Crystal  Space group  System  expt.  Theory  Cell volume per atom [Å3/atom]
O₃Sc₂  C2/m  uniaxial strain ∥ [001]: -2.4%  unstrained O3Sc2 (Ia-3): volume = 11.80 Å³/atom (diffraction)  PET-OMat-S (machine-learned potential)  12.2